Simulation summary

Formula & Symmetry & System & Method & Remark & Volume [Å³/atom] & expt. \\
\hline
Zr3VC4 & Pm-3m & -1% biaxial strain in the (110) plane & r2SCAN & - & 12.0 & - \\
cubic perovskite SrTiO₃ & - & under biaxial strain of +2% in the (001) plane & rigid-ion Morse (force field) & - & 12.3 & unstrained SrTiO3 (Pm-3m): volume = 11.85 Å³/atom (diffraction) \\
wurtzite LiF & - & - & vdW-DF-cx & - & 10.7 & LiF (Fm-3m): volume = 8.17 Å³/atom (diffraction) \\
tetragonal Pb₂HfTiO₆ & I4/m & under biaxial strain of +0.8% in the (001) plane & PBEsol & - & 13.0 & - \\
trigonal WMoN₂ & P3̄m1 & under biaxial strain of +2% in the (112̄0) plane & PET-OMAD-S (machine-learned potential) & - & 10.1 & - \\
rhombohedral Cd₂TiSnO₆ & R3 & - & PBE & - & 12.9 & - \\
hexagonal CsNiCl₃ & P6₃/mmc & - & PET-OMat-S (machine-learned potential) & - & 27.7 & volume = 25.93 Å³/atom (100 K, diffraction) \\
diamond (C) & - & under biaxial strain of +1.5% in the (111) plane & non-SCC DFTB (tight binding) & - & 5.8 & unstrained C (Fd-3m): volume = 5.67 Å³/atom (313 K, diffraction) \\
Si3GeO8 & Cmmm & - & MACE-MPA-0+D3(BJ) (machine-learned potential) & - & 8.3 & - \\
tetragonal CoNiSi₄ & P4/nmm & - & GFN1-xTB (tight binding) & - & 14.3 & - \\
rhombohedral Pb₄SeTe₃ & R3̄m & -3% strain applied along the [112̄0] axis & PET-MAD-S 1.6 (machine-learned potential) & - & 33.4 & - \\
high tridymite (SiO₂) & - & pressurized to 4 GPa & non-SCC DFTB (tight binding) & - & 15.8 & SiO2 (P63/mmc) at ambient pressure: volume = 15.23 Å³/atom (diffraction) \\
tetragonal TiWO₅ & I4mm & - & PET-MAD-S 1.6 (machine-learned potential) & - & 17.2 & - \\
orthorhombic SrZrO₃ & Pnma & -1.5% strain applied along the [010] axis & rigid-ion Morse (force field) & - & 13.9 & unstrained SrZrO3 (Pnma): volume = 13.79 Å³/atom (diffraction) \\
monoclinic CoNi₃Ge₂Si₂ & Pm & - & PBEsol & - & 12.4 & - \\
IrRuNi6Si8 & Pm & - & MACE-MPA-0 (machine-learned potential) & - & 12.7 & - \\
hexagonal Cr₃Fe₃Sn₂ & P6̄m2 & - & PBE & - & 14.2 & - \\
ScCu2 & I4/mmm & at 5 GPa & PBE & - & 14.5 & - \\
orthorhombic SnGe₃O₈ & Cmmm & - & PBE & - & 10.5 & - \\
In3AlP4 & P3m1 & - & MACE-MPA-0+D3(BJ) (machine-learned potential) & - & 24.4 & - \\
hexagonal ScBN₂ & P6̄m2 & - & LDA & doubtful: it relaxed to a cell whose proportions differ from the given one's by over 8% & 12.9 & - \\
trigonal TaMoS₂Se₂ & P3m1 & - & PBE+D3(BJ) & - & 19.3 & - \\
Cd3ZnS4 & P3m1 & - & PBEsol & - & 23.2 & - \\
hexagonal SrPtAs & P6₃/mmc & -1.2% strain applied along the [11̄00] axis & PBE & - & 24.2 & - \\